Relaxed structures from a DFT study of Ba on Zr's site in ZrO2 (Pca21)

They can include metastable forms and reference structures, such as a clean host or a free molecule. Learned potentials proposed many of the starting structures, and made any amorphous part.

A periodic cell (BaO64Zr31), relaxed in r2SCAN with forces of up to 0.38 eV/Å left:
96
Lattice="10.5722 0 0 5.2861 -10.1442 0 5.2861 0 -10.1948" pbc="T T T"
Zr 15.995 -3.855 -10.186
Zr 10.768 -3.906 -10.144
Zr 18.241 -6.458 -9.843
O 19.756 -10.077 -8.852
O 14.641 -9.939 -8.94
O 11.989 -5.295 -8.908
O 9.24 -4.889 -8.9
O 14.623 -4.877 -8.896
O 6.721 -0.19 -8.88
O 11.911 -0.191 -8.929
O 17.147 -5.159 -8.806
O 16.796 -7.752 -8.582
O 8.775 -7.372 -8.37
O 14.021 -7.302 -8.375
O 6.005 -2.831 -8.379
O 13.919 -2.266 -8.38
O 8.637 -2.16 -8.354
O 11.27 -2.915 -8.344
O 11.394 -7.862 -8.009
Zr 10.385 -1.188 -7.672
Zr 5.127 -1.15 -7.683
Zr 18.34 -9.056 -7.643
Zr 13.039 -8.975 -7.639
Zr 10.412 -6.192 -7.585
Zr 15.653 -6.23 -7.604
Zr 13.06 -3.901 -7.629
Zr 7.775 -3.833 -7.632
O 14.477 -9.96 -6.385
O 14.435 -4.899 -6.36
O 6.516 -0.208 -6.358
O 11.809 -0.204 -6.405
O 9.168 -9.935 -6.338
O 6.515 -5.253 -6.345
O 11.802 -5.265 -6.315
O 9.153 -4.862 -6.341
O 7.213 -7.958 -5.862
O 15.184 -7.256 -5.803
O 9.892 -7.226 -5.758
O 7.225 -2.874 -5.816
O 12.512 -2.896 -5.792
O 4.579 -2.188 -5.845
O 9.875 -2.198 -5.836
O 12.595 -8.049 -5.644
Zr 10.743 -8.966 -5.106
Zr 16.034 -8.992 -5.115
Zr 8.125 -6.283 -5.105
Zr 13.376 -6.287 -5.068
Zr 5.459 -3.853 -5.131
Zr 10.728 -3.878 -5.078
Zr 8.108 -1.182 -5.114
Zr 13.39 -1.196 -5.102
O 14.651 -9.971 -3.86
O 6.744 -5.249 -3.85
O 11.991 -0.183 -3.884
O 9.37 -9.992 -3.818
O 12.004 -5.286 -3.773
O 9.366 -4.897 -3.807
O 14.634 -4.868 -3.845
O 6.697 -0.25 -3.833
O 8.67 -7.282 -3.309
O 14 -7.296 -3.283
O 5.993 -2.927 -3.274
O 3.333 -2.217 -3.284
O 8.657 -2.238 -3.328
O 6.004 -7.972 -3.249
O 11.274 -7.991 -3.233
O 11.279 -2.913 -3.242
Zr 5.221 -6.194 -2.754
Zr 7.807 -9 -2.562
Zr 13.038 -9.006 -2.642
Zr 10.428 -6.267 -2.551
Zr 7.792 -3.891 -2.553
Zr 5.116 -1.235 -2.555
Zr 12.984 -3.865 -2.53
Zr 10.414 -1.166 -2.534
O 1.333 -0.31 -1.376
O 8.992 -0.007 -1.419
O 9.181 -9.982 -1.277
O 6.513 -5.308 -1.289
O 3.997 -4.87 -1.256
O 9.172 -4.886 -1.27
O 6.451 -0.252 -1.28
O 11.815 -5.279 -1.212
O 4.107 -6.309 -0.905
O 7.467 -7.884 -0.844
O 12.641 -8.106 -0.749
O 10.015 -7.224 -0.701
O 1.936 -2.926 -0.702
O 7.212 -2.931 -0.718
O 4.532 -2.284 -0.75
O 9.852 -2.2 -0.725
Zr 10.72 -9.022 -0.06
Ba 5.223 -8.578 -0.111
Zr 8.156 -6.255 -0.004
Zr 8.053 -1.209 -0.006
Zr 2.742 -1.146 -0.017

A periodic cell (BaO128Zr63), relaxed in r2SCAN:
192
Lattice="0 10.1442 10.1948 0 10.1442 -10.1948 -10.5722 10.1442 0" pbc="T T T"
O -6.542 15.427 -8.919
O -9.136 20.092 -8.857
O -1.385 10.218 -8.836
O -4 15.158 -8.811
O -1.815 12.929 -8.361
O -7.211 18.105 -8.369
Zr -0.156 8.99 -7.68
Zr -8.102 16.426 -7.673
Zr -2.807 11.239 -7.632
Zr -5.496 14.084 -7.626
O -6.708 15.414 -6.375
O -1.41 10.355 -6.333
O -4.073 15.037 -6.335
O -9.35 20.087 -6.337
O -3.36 12.339 -5.855
O -5.982 13.008 -5.872
O -0.711 7.973 -5.83
O -8.629 17.414 -5.823
O -3.357 17.424 -5.811
O -5.994 18.11 -5.81
O -0.701 13.083 -5.71
O -8.555 22.414 -5.63
Zr -10.401 16.441 -5.158
Zr -2.469 8.953 -5.093
Zr -5.112 11.326 -5.088
Zr -7.732 14.022 -5.121
Zr -2.495 14.03 -5.071
Zr -5.126 16.42 -5.086
Zr -7.773 19.123 -5.107
Zr -10.393 21.486 -5.092
O -1.238 5.299 -3.86
O -9.126 15.046 -3.877
O -3.878 20.07 -3.852
O -3.855 9.954 -3.826
O -6.489 10.322 -3.828
O -1.209 10.322 -3.806
O -3.858 15.039 -3.801
O -6.503 15.411 -3.825
O -1.212 15.395 -3.8
O -9.154 20.081 -3.802
O -6.511 20.484 -3.821
O -9.137 25.178 -3.793
O -1.943 7.948 -3.267
O -4.556 12.334 -3.284
O -7.169 13.013 -3.344
O -9.869 17.385 -3.285
O -4.582 17.397 -3.257
O -7.239 18.103 -3.264
O -1.914 18.061 -3.338
O -1.948 13.033 -3.237
O -9.882 22.455 -3.211
O -7.214 23.198 -3.211
Zr -0.085 3.964 -2.776
Zr -2.881 6.285 -2.562
Zr -0.152 8.944 -2.553
Zr -8.056 11.311 -2.561
Zr -5.425 14.039 -2.559
Zr -8.086 16.403 -2.556
Zr -2.782 16.402 -2.552
Zr -5.465 19.09 -2.566
Zr -8.101 21.475 -2.567
Zr -5.451 8.982 -2.548
Zr -2.784 11.319 -2.544
Zr -0.157 14.037 -2.541
O -1.592 20.29 -1.408
O -1.305 5.288 -1.251
O -4.045 9.949 -1.279
O -1.407 10.301 -1.269
O -6.649 10.373 -1.281
O -9.354 15.019 -1.309
O -4.041 15.023 -1.271
O -6.685 15.427 -1.284
O -1.414 15.4 -1.264
O -9.354 20.08 -1.264
O -4.138 20.083 -1.292
O -6.733 20.474 -1.278
O -9.343 25.162 -1.261
O -1.182 3.859 -0.916
O -8.428 12.444 -0.863
O -3.248 22.373 -0.766
O -3.368 7.261 -0.745
O -0.73 7.882 -0.74
O -6.016 7.985 -0.745
O -3.308 12.307 -0.709
O -0.692 13.027 -0.708
O -5.886 13.091 -0.702
O -8.64 17.392 -0.711
O -3.357 17.389 -0.733
O -6.004 18.098 -0.711
O -0.705 18.084 -0.715
O -8.609 22.46 -0.703
O -5.94 23.178 -0.717
O -8.613 27.522 -0.676
Ba -0.075 1.564 -0.081
Zr -5.147 21.424 -0.052
Zr -5.171 6.321 -0.002
Zr -7.819 9.028 -0.011
Zr -2.483 8.961 -0.01
Zr -5.109 11.34 -0.008
Zr -2.473 14.03 -0.002
Zr -7.707 14.056 -0.01
Zr -5.109 16.394 -0.012
Zr -7.768 19.1 -0.013
Zr -2.513 19.078 0.005
Zr -10.399 21.474 -0.012
Zr -7.76 24.178 -0.012
Zr -10.406 26.543 0.002
Zr -10.372 16.388 0.06
Zr -2.899 3.71 0.358
O -1.332 5.263 1.303
O -3.853 9.974 1.258
O -6.504 10.348 1.262
O -1.209 10.334 1.259
O -9.16 15.009 1.285
O -3.86 15.022 1.279
O -6.492 15.437 1.294
O -1.208 15.379 1.272
O -9.144 20.089 1.27
O -3.947 20.118 1.274
O -6.509 20.502 1.273
O -9.141 25.151 1.276
O -4.372 22.703 1.602
O -4.563 7.337 1.8
O -1.93 7.99 1.83
O -4.565 12.332 1.842
O -7.19 13.029 1.813
O -1.925 13.026 1.844
O -4.574 17.41 1.82
O -1.921 18.023 1.812
O -7.239 18.11 1.84
O -9.848 22.467 1.828
O -7.173 23.158 1.818
O -9.873 27.537 1.844
O -9.864 17.389 1.852
O -9.794 12.412 2.234
Zr -5.464 8.991 2.535
Zr -0.15 8.979 2.534
Zr -2.801 11.327 2.53
Zr -5.45 14.027 2.542
Zr -0.146 14.034 2.539
Zr -2.797 16.383 2.544
Zr -5.469 19.087 2.536
Zr -8.088 21.467 2.537
Zr -0.171 3.958 2.642
Zr -2.8 6.323 2.58
Zr -8.104 11.334 2.572
Zr -8.078 16.391 2.569
O -4.054 9.961 3.806
O -6.698 10.34 3.831
O -1.398 10.344 3.804
O -4.067 15.017 3.838
O -6.703 15.403 3.839
O -1.417 15.4 3.812
O -9.34 20.105 3.799
O -4.064 20.096 3.818
O -6.701 20.477 3.824
O -9.345 25.185 3.809
O -1.44 5.286 3.869
O -9.336 15.05 3.87
O -0.697 7.955 4.344
O -3.334 12.315 4.383
O -5.976 13.038 4.385
O -0.678 13.057 4.401
O -8.63 17.411 4.385
O -3.348 17.397 4.39
O -5.987 18.089 4.365
O -8.632 22.485 4.359
Zr -2.454 8.964 5.081
Zr -5.131 11.32 5.072
Zr -7.755 14.03 5.136
Zr -2.483 14.022 5.077
Zr -10.41 16.424 5.14
Zr -5.127 16.388 5.082
Zr -7.764 19.108 5.092
Zr -10.404 21.458 5.069
O -1.207 10.33 6.336
O -9.148 20.129 6.316
O -3.859 15.017 6.396
O -6.491 15.409 6.387
O -4.583 12.328 6.914
O -1.879 12.999 6.876
O -9.854 17.409 6.942
O -4.579 17.397 6.928
O -7.213 18.104 6.917
O -9.862 22.481 6.945
Zr -2.825 11.295 7.556
Zr -0.151 8.976 7.668
Zr -5.433 14.036 7.652
Zr -8.087 16.417 7.67
O -9.231 20.004 8.824
O -6.699 15.404 8.928
O -4.065 15.027 8.986

A periodic cell (BaO64Zr31), relaxed in HSE06 with forces of up to 0.30 eV/Å left:
96
Lattice="10.5722 0 0 5.2861 -10.1442 0 5.2861 0 -10.1948" pbc="T T T"
Zr 15.995 -3.853 -10.175
Zr 13.342 -1.211 -10.189
Zr 10.768 -3.9 -10.138
Zr 18.244 -6.466 -9.835
O 14.648 -9.953 -8.936
O 11.996 -5.279 -8.911
O 9.254 -4.897 -8.891
O 14.634 -4.892 -8.897
O 6.736 -0.187 -8.87
O 11.918 -0.182 -8.927
O 19.761 -10.092 -8.837
O 17.161 -5.157 -8.805
O 16.797 -7.747 -8.587
O 8.782 -7.383 -8.384
O 14.027 -7.316 -8.39
O 11.282 -2.897 -8.362
O 6.01 -2.825 -8.387
O 13.93 -2.288 -8.396
O 8.647 -2.178 -8.369
O 11.408 -7.844 -8.026
Zr 5.125 -1.156 -7.672
Zr 10.381 -1.192 -7.666
Zr 18.342 -9.057 -7.636
Zr 13.036 -8.972 -7.625
Zr 10.411 -6.196 -7.574
Zr 15.651 -6.234 -7.6
Zr 13.057 -3.9 -7.624
Zr 7.776 -3.833 -7.623
O 14.463 -9.977 -6.379
O 14.419 -4.916 -6.364
O 6.5 -0.191 -6.352
O 11.794 -0.187 -6.406
O 9.155 -9.951 -6.327
O 11.787 -5.252 -6.314
O 6.499 -5.236 -6.344
O 9.139 -4.877 -6.335
O 7.208 -7.946 -5.874
O 4.569 -2.202 -5.855
O 15.175 -7.272 -5.82
O 9.881 -7.244 -5.774
O 7.215 -2.858 -5.83
O 12.501 -2.88 -5.807
O 9.864 -2.214 -5.848
O 12.581 -8.029 -5.658
Zr 10.746 -8.965 -5.093
Zr 16.037 -8.989 -5.107
Zr 8.13 -6.292 -5.098
Zr 13.383 -6.293 -5.057
Zr 5.461 -3.851 -5.126
Zr 10.727 -3.877 -5.074
Zr 8.109 -1.185 -5.103
Zr 13.39 -1.201 -5.089
O 14.665 -9.984 -3.855
O 12.006 -0.167 -3.885
O 9.384 -10.008 -3.807
O 12.016 -5.27 -3.771
O 6.755 -5.242 -3.847
O 9.378 -4.907 -3.805
O 14.654 -4.883 -3.849
O 6.714 -0.231 -3.828
O 6.018 -7.957 -3.264
O 8.684 -7.296 -3.321
O 14.01 -7.308 -3.295
O 6.005 -2.91 -3.29
O 11.29 -2.896 -3.256
O 3.343 -2.232 -3.293
O 8.665 -2.249 -3.336
O 11.289 -7.974 -3.246
Zr 5.227 -6.192 -2.751
Zr 7.809 -8.997 -2.556
Zr 13.038 -9.001 -2.631
Zr 10.429 -6.269 -2.542
Zr 7.79 -3.887 -2.545
Zr 12.974 -3.857 -2.523
Zr 5.116 -1.24 -2.54
Zr 10.409 -1.169 -2.521
O 1.33 -0.304 -1.377
O 8.981 -0.017 -1.415
O 9.17 -9.986 -1.268
O 6.505 -5.284 -1.294
O 3.994 -4.891 -1.25
O 9.161 -4.895 -1.269
O 6.439 -0.236 -1.277
O 11.799 -5.267 -1.209
O 7.444 -7.861 -0.86
O 4.102 -6.292 -0.912
O 12.63 -8.092 -0.755
O 4.529 -2.286 -0.758
O 9.999 -7.241 -0.72
O 1.926 -2.915 -0.714
O 7.203 -2.911 -0.733
O 9.846 -2.214 -0.734
Ba 5.21 -8.605 -0.091
Zr 10.721 -9.017 -0.048
Zr 8.16 -6.256 0.001
Zr 2.744 -1.149 -0.007

A periodic cell (BaO64Zr31), relaxed in DD-RSH-CAM with forces of up to 0.20 eV/Å left:
96
Lattice="10.5722 0 0 5.2861 -10.1442 0 5.2861 0 -10.1948" pbc="T T T"
Zr 13.443 -6.263 -10.18
Zr 15.989 -3.85 -10.156
Zr 13.337 -1.221 -10.173
Zr 8.025 -1.148 -10.188
Zr 10.763 -3.894 -10.129
Zr 18.25 -6.463 -9.826
O 14.665 -9.971 -8.923
O 12.018 -5.249 -8.907
O 9.284 -4.909 -8.876
O 14.656 -4.915 -8.892
O 6.755 -0.181 -8.855
O 11.937 -0.165 -8.921
O 19.771 -10.112 -8.815
O 17.187 -5.147 -8.796
O 16.804 -7.731 -8.604
O 8.785 -7.398 -8.401
O 14.046 -7.336 -8.416
O 11.3 -2.866 -8.387
O 6.024 -2.811 -8.406
O 13.948 -2.316 -8.427
O 8.66 -2.202 -8.394
O 11.432 -7.812 -8.057
Zr 5.131 -1.165 -7.655
Zr 10.379 -1.195 -7.656
Zr 18.346 -9.057 -7.62
Zr 13.034 -8.961 -7.617
Zr 10.414 -6.202 -7.565
Zr 15.658 -6.238 -7.591
Zr 13.059 -3.893 -7.613
Zr 7.782 -3.829 -7.609
O 14.434 -9.996 -6.368
O 14.392 -4.941 -6.36
O 11.769 -0.168 -6.404
O 9.129 -9.969 -6.308
O 6.472 -5.219 -6.333
O 11.76 -5.232 -6.307
O 9.114 -4.897 -6.325
O 6.472 -0.169 -6.341
O 7.195 -7.925 -5.896
O 7.199 -2.834 -5.853
O 4.554 -2.226 -5.879
O 9.847 -2.239 -5.872
O 9.866 -7.266 -5.8
O 15.156 -7.299 -5.847
O 12.485 -2.86 -5.828
O 12.564 -8.007 -5.681
Zr 10.741 -8.962 -5.076
Zr 16.033 -8.988 -5.099
Zr 8.13 -6.301 -5.083
Zr 10.72 -3.873 -5.062
Zr 5.462 -3.847 -5.115
Zr 8.107 -1.191 -5.089
Zr 13.388 -1.209 -5.074
Zr 13.383 -6.3 -5.041
O 12.033 -0.145 -3.887
O 9.407 -10.027 -3.791
O 14.687 -10 -3.844
O 12.04 -5.254 -3.759
O 6.777 -5.233 -3.833
O 9.402 -4.924 -3.796
O 14.688 -4.91 -3.849
O 6.737 -0.212 -3.822
O 8.678 -2.269 -3.356
O 11.311 -7.953 -3.265
O 6.038 -7.935 -3.298
O 8.707 -7.324 -3.347
O 14.031 -7.331 -3.308
O 6.02 -2.888 -3.312
O 11.307 -2.876 -3.275
O 3.357 -2.255 -3.312
Zr 5.247 -6.19 -2.742
Zr 13.04 -8.999 -2.619
Zr 7.815 -8.996 -2.546
Zr 10.432 -6.271 -2.532
Zr 7.792 -3.883 -2.531
Zr 12.973 -3.846 -2.509
Zr 5.12 -1.248 -2.519
Zr 10.407 -1.178 -2.506
O 1.316 -0.297 -1.377
O 8.965 -0.031 -1.403
O 9.15 -9.993 -1.253
O 6.482 -5.255 -1.287
O 9.139 -4.913 -1.26
O 6.419 -0.216 -1.27
O 11.773 -5.254 -1.199
O 3.976 -4.892 -1.237
O 7.412 -7.824 -0.899
O 4.086 -6.284 -0.929
O 12.616 -8.072 -0.767
O 7.186 -2.886 -0.759
O 4.513 -2.299 -0.776
O 9.83 -2.236 -0.758
O 9.979 -7.264 -0.744
O 1.907 -2.899 -0.729
Ba 5.221 -8.619 -0.062
Zr 10.714 -9.015 -0.033
